DFT results

Within HSEsol+SOC, PdAuAgIn in Pmmm (on the lattice of PdAuCuIn) is found to have a calculated energy gap of 0.00 eV. Within DFT (PBEsol), tetragonal Mg₄GeSe₅ in I4/m, No. 87 ((001) plane strained biaxially by +0.5%) is found to have a wavenumber of the lowest-lying optical phonon at the Brillouin zone centre (negative if imaginary) of 75.08 cm⁻¹, a mean high-frequency relative permittivity of 11.12 and a long-wavelength index of refraction (isotropic average) of 3.334. tetragonal scandium tantalate in I4₁/a, No. 88 was studied in DFT (r2SCAN), where its E_form equals -3.43 eV/atom. Within DD-r2SCANH, Li2S in Pnma is found to have a calculated E_g (direct) of 6.234 eV. monoclinic TlKCs₂F₄ in Cm, No. 8 was studied in DFT (PBEsol), where its ε_s equals 10.1. Ca2Pt3Ag in R-3m (on the lattice of Ca2Pt3Cu) was studied in mBEEF, where its near-Fermi-level density of states (DOS, window half-width ≈ 0.2 eV) equals 0.533 states/eV per atom. Within DFT (PBEsol), hexagonal ZnRhSr in P6̄m2, No. 187 is found to have a bulk modulus K of 64 GPa. Within DFT (PBEsol), cubic AuFe₄Zr in F4̄3m, No. 216 (ε_biax = -1.5% in the (001) plane, all other strains zero) is found to have a near-Fermi-level density of states (DOS, window half-width ≈ 0.2 eV) of 1.035 states/eV per atom, a spin polarisation of the electronic states near the Fermi level of -44.88 %, a maximum site-projected spin moment of 1.899 μ_B, a strain energy of 8.710 meV atom⁻¹ and an average in-plane stress (tensile positive) of -6.876 GPa. Within HSE12s, Mn3SnGe2 in P6/mmm (remark: doubtful: it relaxed to a cell whose proportions differ from the given one's by over 8%) is found to have a wavenumber of the lowest-lying optical phonon at the Brillouin zone centre (negative if imaginary) of 48.42 cm⁻¹. Within DFT (r2SCAN), Cu2ZnGeTe3S in Cm (+3.6% uniaxial strain along [010]) is found to have a V/N of 25.2 A^3/atom. Within HSE12, orthorhombic Cu₃AsSe₂S₂ in Cmm2, No. 35 is found to have a calculated energy gap of 0.00 eV. monoclinic Ga₂S₂Te in Cc, No. 9 (-3% axial strain in the [100] direction) was studied in DFT (r2SCAN), where its V/N equals 25.6 A^3/atom. Within DFT (PBEsol), tetragonal GaZrSc₂ in P4/mmm, No. 123 (remark: doubtful) is found to have an intraband plasma frequency ω_p (E ∥ c) of 2.989 eV. Within DFT (r2SCAN), tetragonal InCuZrHf in I4/mmm, No. 139 (at 15 GPa) is found to have a V/N of 17.3 A^3/atom. cubic Ca₃SrO₄ in Pm3̄m, No. 221 ((001) plane strained biaxially by +1%) was studied in HSE06+BSE, where its refractive index n at 589 nm with electron-hole interaction equals 2.018. HoCo3B2 in P6/mmm was studied in OFR2 (remark: doubtful: the cells may be in different spin or electronic states, so their differences needn't come from the stated change), where its magnetization M equals 0.71 μB per atom. Measurements on it find a saturation moment per atom of 1.627 μB (magnetization at 4.2 K up to 7 T). TlSe-type InGaTe2 in I4/mcm (+2% biaxial strain in the (110) plane) was studied in DFT (r2SCAN) (remark: doubtful), where its wavenumber of the lowest-lying optical phonon at the Brillouin zone centre (negative if imaginary) equals -34.85 cm⁻¹. MnFeB2 in Amm2 was studied in MS-B86bl, where its calculated energy gap equals 0.00 eV. Within BEEF-vdW, tetragonal AuPdZr₄ in P4/mmm, No. 123 is found to have a near-Fermi-level density of states (DOS, window half-width ≈ 0.2 eV) of 0.575 states/eV per atom, a G_H of 44.64 GPa, a VRH Young's modulus of 118.9 GPa, a single-crystal elastic constant C11 of 186.4 GPa, a single-crystal elastic constant C12 of 68.79 GPa and a single-crystal elastic constant C13 of 105.6 GPa. Within rVV10, monoclinic Hg₄S₃Te in Cm, No. 8 is found to have a calculated energy gap of 0.00 eV. rhombohedral AgRb₄H₅ in R3̄m, No. 166 was studied in hybrid DFT (HSE06), where its V/N equals 22.4 A^3/atom. Within vdW-DF, monoclinic AuAgBa₂O₄ in C2/m, No. 12 is found to have a V/N of 19.3 A^3/atom. Within rev-vdW-DF2, triclinic AlInAu₂S₂Se₂ in P1, No. 1 is found to have a V/N of 24.1 A^3/atom. Within DFT (PBEsol), rhombohedral GaAuS₂ in R3̄m, No. 166 is found to have an electron effective mass m* of 0.24 m_0.